Simulation summary

| Compound | Symmetry | Case | Functional | Result | experimental value |
|---|---|---|---|---|---|
| GeTi3O8 | C2, no. 5 | - | PBE | volume 23.9 Å³ per atom | - |
| NiFe | Pm-3m | - | SevenNet-l3i5 (machine-learned potential) | formation energy -0.05 eV per atom | - |
| Ag2Cu3InSn2 | Pm, no. 6 | +2% axial strain in the [010] direction | MACE-MPA-0 (machine-learned potential) | energy relative to the unstrained cell 1.008 meV/atom; uniaxial stress, positive in tension 0.876 GPa | - |
| SrCuNiAs2 | I-4m2 | - | PBEsol | volume 17.6 Å³ per atom | - |
| ZrMoNi11 | Imm2, no. 44 | - | PBE | lattice constant a 4.642 Å; lattice constant b 8.158 Å; lattice constant c 8.227 Å | - |
| BaYCrO4 | Pnma, no. 62 | - | PBE+U | calculated gap between filled and empty bands at the mesh's k-points, which can be wider than the band gap (0 if under 0.1 eV) 2.06 eV | - |
| CaGeMoO6 | P312 | - | PET-MAD-S 1.6 (machine-learned potential) | bulk modulus 115 GPa | - |
| CdSn2ZnO4 | P4mm, no. 99 | pressure: 2 GPa | rVV10 | volume 15.4 Å³ per atom | - |
| ZrAgSi2 | P4/nmm, no. 129 | shear strain of +3.6% between the [110] and [001] directions | PBEsol | density of states within about 0.2 eV of the Fermi level 0.406 states/eV per atom; energy relative to the unstrained cell 5.747 meV/atom; shear stress 3.079 GPa | - |
| RuO2 | I41/amd | - | PET-MAD-S 1.6 (machine-learned potential) | volume 11.9 Å³ per atom | RuO2 (P42/mnm): volume 10.46 Å³/atom (diffraction) |
| GaAl3S6 | Cm, no. 8 | - | LDA | calculated smallest direct gap 1.612 eV | - |
| In4AsSb3 | Amm2, no. 38 | - | PET-MAD-S 1.6 (machine-learned potential) | formation energy -0.26 eV per atom | - |